Simulation summary

ordered In0.5Al1.5O3 (R-3, rhombohedral); MACE-MPA-0+D3(BJ) (machine-learned potential); G_Hill: 95.32 GPa; modulus of elasticity (Hill average): 242.2 GPa; C11: 383.4 GPa; C12: 118.5 GPa; C13: 76.95 GPa; C33: 293.7 GPa
ordered Nb0.75Ta0.25Co3 (R-3m, rhombohedral); SevenNet-0 (machine-learned potential); G_Hill: 60.30 GPa; modulus of elasticity (Hill average): 166.0 GPa; C11: 317.5 GPa; C12: 184.1 GPa; C13: 170.6 GPa; C33: 329.8 GPa
ordered Na0.5Li0.5TaO3 (R32, rhombohedral); PBE; G_Hill: 86.83 GPa; modulus of elasticity (Hill average): 215.5 GPa; C11: 261.6 GPa; C12: 51.20 GPa; C13: 90.27 GPa
MoO5W (Cmcm, orthorhombic); PET-OMAD-S (machine-learned potential); G_Hill: 55.50 GPa; modulus of elasticity (Hill average): 147.9 GPa; highest Γ-point phonon frequency of the simulation cell: 945.2 cm⁻¹; total energy with respect to the I4mm-ordered phase: 34.11 meV atom⁻¹
L12 NiPt3 (Pm-3m, cubic); EAM (force field); G_Hill: 74.23 GPa; modulus of elasticity (Hill average): 203.7 GPa; C11: 332.8 GPa; C12: 231.6 GPa; C44: 95.95 GPa; Poisson's ratio ν_H in the Hill approximation: 0.372
InGaAlAs3 (P3m1); PET-OMAD-S (machine-learned potential); G_Hill: 30.52 GPa; modulus of elasticity (Hill average): 78.24 GPa; C11: 101.0 GPa; C12: 42.43 GPa; C13: 31.26 GPa; C33: 126.7 GPa
Cl6Cs2GaLi (Fm-3m, cubic); PBE; G_Hill: 7.18 GPa; modulus of elasticity (Hill average): 19.26 GPa; C11: 22.74 GPa; C12: 18.87 GPa; C44: 15.83 GPa
ordered ZnS0.5Te0.5 (R3m, rhombohedral); Stillinger-Weber (force field); G_Hill: 36.47 GPa; modulus of elasticity (Hill average): 97.00 GPa; C11: 175.2 GPa; C12: 85.64 GPa; C13: 58.38 GPa; C33: 123.0 GPa
TiTa2WCo8 (P3m1); MACE-MPA-0 (machine-learned potential); G_Hill: 73.41 GPa; modulus of elasticity (Hill average): 197.4 GPa; C11: 328.4 GPa; C12: 161.1 GPa; C13: 154.4 GPa; C33: 312.7 GPa
CuAu-ordered In0.5Ga0.5P; MACE-MPA-0 (machine-learned potential); G_Hill: 36.22 GPa; modulus of elasticity (Hill average): 93.49 GPa; C11: 126.9 GPa; C12: 38.46 GPa; C13: 57.80 GPa; C33: 108.5 GPa
rock-salt GaN; LDA; G_Hill: 182.8 GPa; modulus of elasticity (Hill average): 447.4 GPa; C11: 449.9 GPa; C12: 179.6 GPa; C44: 223.9 GPa; vs experiment: GaN (P63mc): shear modulus = 123 GPa (isotropic average of measured elastic constants), Young's modulus = 308 GPa (single crystal)
AuAg2Cu2In7 (P2); PET-OMAD-S (machine-learned potential); G_Hill: 9.44 GPa; modulus of elasticity (Hill average): 27.12 GPa; Poisson's ratio ν_H in the Hill approximation: 0.437; polycrystalline longitudinal sound velocity: 3.004 km s⁻¹; polycrystalline shear wave velocity: 1.007 km s⁻¹; Debye temperature from elastic constants: 125.7 K